{"formula": "Ni7PtSn8", "sg": "P-3m1", "case": "[1-100] axis strained by -2.25%, remaining dimensions unchanged", "xc": "r²SCAN", "mean distance to the nearest neighbour [Å]": 2.557, "shortest distance from Ni to its first shell of neighbours [Å]": 2.549, "longest distance from Ni to its first shell of neighbours [Å]": 2.645}
{"formula": "TiRuAl5", "sg": "P4/mmm", "case": "under biaxial strain of -2% in the (001) plane", "xc": "HSE06", "calculated band gap [eV]": 0.00}
{"formula": "Sc3Zr3MnSb2", "sg": "P-62m", "xc": "PET-OMat-S (machine-learned potential)", "lowest optical phonon at the zone centre (negative if imaginary) [cm⁻¹]": 66.93}
{"formula": "Zr3Ir2RhIn3", "sg": "P-62m", "xc": "OFR2", "volume [Å³/atom]": 18.5}
{"formula": "RbLiMoO4", "sg": "P31c", "case": "under biaxial strain of +0.5% in the (0001) plane", "xc": "TASK", "calculated smallest direct gap [eV]": 5.632}
{"formula": "SiH3F", "sg": "P21/c", "xc": "rMS-RPBEl", "calculated band gap [eV]": 6.84}
{"formula": "Sc4Sb2GeP", "sg": "P-3m1", "xc": "MACE-MPA-0 (machine-learned potential)", "bulk modulus [GPa]": 69}
{"formula": "Sb8SeS5", "sg": "C2/m", "xc": "rev-vdW-DF2", "calculated band gap [eV]": 0.00}
{"formula": "SnGaF5", "sg": "Immm", "xc": "HSE06", "calculated band gap [eV]": 4.27}
{"formula": "Fe9CoPt2", "sg": "C2/m", "xc": "PBEsol", "shortest distance from Fe to its first shell of neighbours [Å]": 2.405, "longest distance from Fe to its first shell of neighbours [Å]": 3.025}
{"formula": "HfZrN2", "sg": "C2/m", "xc": "HSE06", "calculated band gap [eV]": 0.00}
{"formula": "C54-TiSi2", "xc": "MS-B86bl", "volume [Å³/atom]": 14.1, "expt.": "volume = 14.14 Å³/atom (diffraction)"}
{"formula": "Y3Pd2In3", "sg": "P-62m", "case": "under biaxial strain of -1.6% in the (0001) plane", "xc": "rMS-RPBEl", "density of states within about 0.2 eV of the Fermi level [states/eV per atom]": 0.663, "mean in-plane stress, positive in tension [GPa]": -1.411}
{"formula": "C3HClTe3", "sg": "P21/c", "case": "at a pressure of 2 GPa", "xc": "r2SCAN+D3(BJ)", "electron effective mass [m_e]": 0.81}
{"formula": "BaSiO3", "sg": "P212121", "case": "(100) biaxial strain, ε∥ = -3.6%, ε⊥ = 0", "xc": "HSE06", "calculated band gap [eV]": 6.68}
{"formula": "MgSc4Co5", "sg": "P4/mmm", "xc": "LAK", "remark": "doubtful: it includes the strain energy of another functional's geometry", "formation energy [eV/atom]": -0.01}